Computed values

Within PBE, Nb₃Zr (P2/m) is found to have a mean atomic volume of 19.2 Å³ per atom.
Within PBE, Nb2Si2CGe3 (Cmm2) is found to have a mean atomic volume of 17.1 Å³ per atom.
Within PBE, Ga₂NP (P3m1) (-0.75% strain applied along the [112̄0] axis) is found to have a mean atomic volume of 16.0 Å³ per atom.
Within r2SCAN, GaAl2As3 (P3m1) is found to have a theoretical Eg (direct) of 1.609 eV.
Within AM05, ZrHfN₂ (P6̄m2) is found to have an electronic density of states near the Fermi level (within about 0.2 eV) of 0.281 states/eV per atom.
Within revPBE+D3(BJ), AlCuLa₄O₈ (C2/m) (remark: doubtful) is found to have a directional harmonic mean hole mass ⟨1/mh*⟩⁻¹ of 3.257 m_e.
Within HSE06, Zn₂SSe (P4̄m2) is found to have a theoretical Eg (direct) of 2.853 eV.
wurtzite aluminum nitride (P6₃mc) (using the GaN cell parameters) was studied in AM05, where its theoretical band gap equals 3.42 eV. Experimentally, unstrained AlN (wurtzite, P63mc) has a band gap of 6.2 eV (300 K, direct).
Within PBE, MgCu3 (Cmmm) (on the lattice of MgAg3) is found to have an electronic density of states near the Fermi level (within about 0.2 eV) of 0.342 states/eV per atom and an average vF of 9.295 10⁵ m/s.
silver indium telluride (P4̄m2) was studied in PBE (remark: without LO-TO splitting), where its highest Γ-point phonon frequency equals 165 cm^-1. Experiment gives AgInTe2 (I-42d) a highest zone-centre phonon of 168 cm⁻¹ (far-infrared reflectivity).
Within PBEsol, PdCo₄Fe₅ (P4/mmm) ((001) in-plane biaxial strain of +1%, no out-of-plane cell relaxation) is found to have a net magnetic moment μ of 2.11 Bohr magnetons per atom.
Rh₃YC (Pm3̄m) (-1.5% strain applied along the [111] axis) was studied in PBEsol (remark: without LO-TO splitting), where its highest Γ-point phonon frequency equals 394 cm^-1.
Within MS2, CuPt-ordered GaInP₂ (R3m) is found to have a mean atomic volume of 23.1 Å³ per atom.
Within LDA, BiAuH₄ (Cmmm) is found to have an electronic density of states near the Fermi level (within about 0.2 eV) of 0.260 states/eV per atom.
MoSeTe (P3̄m1) (+2% isotropic strain within the (0001) plane) was studied in HSE06@PBE, where its theoretical band gap equals 0.73 eV.
Within PBE, inverse Heusler CoMn₂Si is found to have a K0 of 216 GPa.
rock-salt strontium selenide (under 1 GPa) was studied in HSE06@PBE, where its theoretical Eg (direct) equals 3.750 eV. Experimentally, SrSe (NaCl structure, Fm-3m) at ambient pressure has a smallest direct gap of 4.47 eV (2 K, at X).
ZnLiF₃ (Cmcm) (under 16 GPa) was studied in PBE, where its theoretical band gap equals 4.71 eV.
KLaTi2O6 (I-42m) (-0.8% biaxial strain in the (001) plane) was studied in PET-OMat-S (machine-learned potential), where its energy difference ΔE with respect to the unstrained lattice equals 1.475 meV atom⁻¹ and its avg. in-plane stress (+ = tension) equals -2.456 GPa.
β-NaFeO2-type magnesium silicon nitride was studied in r²SCAN+D3(BJ), where its mean atomic volume equals 10.5 Å³ per atom.
SnGeS₂ (Pmn2₁) ([001]–[100] shear strain: +3.6%) was studied in PBEsol0, where its theoretical band gap equals 1.78 eV.
Within LDA, HgCd₂Cl₆ (Immm) is found to have a formation energy from the elements of -0.96 eV atom⁻¹.
Within r2SCAN, ScZnInO4 (R3m) (+2.25% biaxial strain in the (11-20) plane) is found to have an electron band mass of 0.28 m_e.
Within PBE+D4, ZnCd₅S₃Se₃ (P3m1) (-1% isotropic strain within the (0001) plane) is found to have an energy difference ΔE with respect to the unstrained lattice of 1.351 meV atom⁻¹ and an avg. in-plane stress (+ = tension) of -0.824 GPa.